Computed values

With DFT-HSE06, we obtain for CaCu (P6_3/mmc) a calculated E_g of 0.00 eV.
Calculations on RaAgSF (P4/nmm) with PET-MAD-S 1.6 (machine-learned potential) yield a lowest q = 0 optical phonon frequency ν_opt (minus sign if imaginary) of 40.01 cm^-1.
With DFT-r2SCAN, we obtain for TaTi3V6W2 (R-3m) (ordering with R-3m symmetry, 12% of pairs unlike) a ΔE_f of 0.00 eV per atom.
Calculations on Sr4MgZnSb4 (Cm) with DFT-r2SCAN yield a shortest bond length from Sb to its first coordination sphere of 2.782 Å and a longest Sb–neighbour distance in the first coordination sphere of 3.459 Å.
Calculations on HNiOCl (Cm) (magnetic ordering: UUD) with DFT-PBEsol yield a largest atomic spin magnetic moment of 1.472 μB and an energy relative to the FM-initialized state of -12.38 meV per Ni atom.
Calculations on SiO2 (P2_12_12_1) (biaxially strained by -0.5% in the (001) plane) with non-SCC DFTB (tight binding) yield a mean atomic volume of 13.4 Å³/atom. Experiment gives unstrained SiO2 (P212121) a volume of 15.57 Å³/atom (diffraction).
With PET-MAD-S 1.6 (machine-learned potential), we obtain for Ag2SbAsSe4 (Imma) (remark: without LO-TO splitting) a highest Γ-point phonon frequency of 178 cm^-1.
With r2SCAN+D3(BJ), we obtain for SnPt4S7Se3 (P3m1) (at 3 GPa) a mean atomic volume of 18.7 Å³/atom.
Calculations on wurtzite LiBr (P63mc) (at 4.5 GPa) with optB88-vdW yield a directional harmonic mean hole mass ⟨1/m_h*⟩⁻¹ of 0.901 m_0.
With vdW-DF, we obtain for Mn4Pd4Pt5 (I4/m) a net magnetization of 1.35 Bohr magnetons per atom.
With DFT-PBEsol, we obtain for C4H12Cl2CoN20 (P4nc) (at 4 GPa) (remark: doubtful) a directional harmonic mean hole mass ⟨1/m_h*⟩⁻¹ of 1.084 m_0.
With HSEsol, we obtain for SrAgSb (P-6m2) a calculated E_g^dir of 0.719 eV.
Calculations on RbAsF4 (C2) with DFT-HSE06 yield a calculated E_g of 6.25 eV.
With DFT-HSE06, we obtain for MgCdHg4Se2Te4 (C2) a volumetric mass density of 6.869 g/cc, an average nearest-neighbour interatomic distance of 2.601 Å, a lattice parameter a of 21.35 Å, a b of 4.901 Å, a unit-cell parameter c of 7.670 Å and an angle between the a and c axes of the conventional cell of 104.4 degrees.
With DFT-PBEsol, we obtain for NaZnAsO4 (I-4) a conduction-band effective mass of 0.43 m_0.
With DFT-r2SCAN, we obtain for Cr3Si-type Nb3Si (under uniaxial strain of +2.4% in the [001] direction) (remark: doubtful) a strain energy E_s of 3.695 meV/atom.